crystal & symmetry & theory & remark & result & experiment \\
\hline
ZnY5 & P4/mmm, tetragonal & r2SCAN & - & volume 29.9 Å³/atom & - \\
AlAu6Y & C2/m, monoclinic & r2SCAN & - & permittivity at 633 nm (ε1) -12; permittivity at 633 nm (ε2) 20 & - \\
hexagonal GaNiMn & - & r2SCAN & - & site moments (Mn) 3.75 μB; site moments (Ni) 0.36 μB; site moments (Ga) -0.07 μB & - \\
Ni6CuZn2 & C2/m & r2SCAN & - & bulk modulus 190 GPa & - \\
AgScGe2 & P4/mmm, tetragonal & r2SCAN & - & bulk modulus 92 GPa & - \\
Mn4PdS8 & C2/m & r2SCAN & - & resistivity times mean free path along worst axis 94.2 ×10⁻¹⁶ Ω m² & - \\
CsUF6 & R-3 & r2SCAN+U & - & volume 19.3 Å³/atom & volume 19.58 Å³/atom (diffraction) \\
MnPbKBr5 & C2/c, monoclinic & r2SCAN+U+rVV10 & - & nearest neighbours (Mn–Br) 2.50 Å; nearest neighbours (Pb–Br) 2.92 Å; nearest neighbours (K–Br) 3.20 Å & - \\
Cr2K2AsSe6 & C2/m, monoclinic & r2SCAN+rVV10 & - & magnetic moment 0.45 μB/atom & - \\
AlGa2Pt & Cmcm, orthorhombic & r2SCAN & - & quadrupole coupling size (Al) 16.0 MHz; highest NQR line (Al) 4.36 MHz & - \\
TaSrON2 & C2/m, monoclinic & r2SCAN & - & mean Bader basin volume (Sr) 18.2 Å³; mean Bader basin volume (Ta) 11.4 Å³; mean Bader basin volume (O) 19.4 Å³; mean Bader basin volume (N) 15.0 Å³ & - \\
Mg7Zn & I4/mmm & r2SCAN & metallic, and in good metals electrons carry most of the heat & bulk over shear modulus 2.66; longitudinal sound speed 5.21 km/s; transverse sound speed 2.61 km/s; mean sound speed 2.92 km/s; Debye temperature 314 K; minimum lattice thermal conductivity 0.76 W/(m K) & - \\
PdHf2H2 & I4/mmm, tetragonal & r2SCAN & - & wavelength (dip in reflectance) 440 nm; reflectance (dip in reflectance) 30 % & - \\
LaZr2Co9 & R-3m & r2SCAN & - & electrons per atom (filled shells, La 5d) 2.7; band centre from the Fermi level (filled shells, La 5d) -2.91 eV; electrons per atom (filled shells, La 4f) 0.3; band centre from the Fermi level (filled shells, La 4f) -1.93 eV; electrons per atom (filled shells, Zr 4d) 3.2; band centre from the Fermi level (filled shells, Zr 4d) -2.61 eV & - \\
CdPbCl4 & C2/m, monoclinic & HSE06 & - & calculated least direct gap 4.80 eV; calculated band gap with spin-orbit coupling 4.03 eV; calculated least direct gap with spin-orbit coupling 4.36 eV & - \\
AlZn2Au5 & Pbam, orthorhombic & r2SCAN & - & states at Fermi level with spin-orbit coupling 0.25 per eV per atom & - \\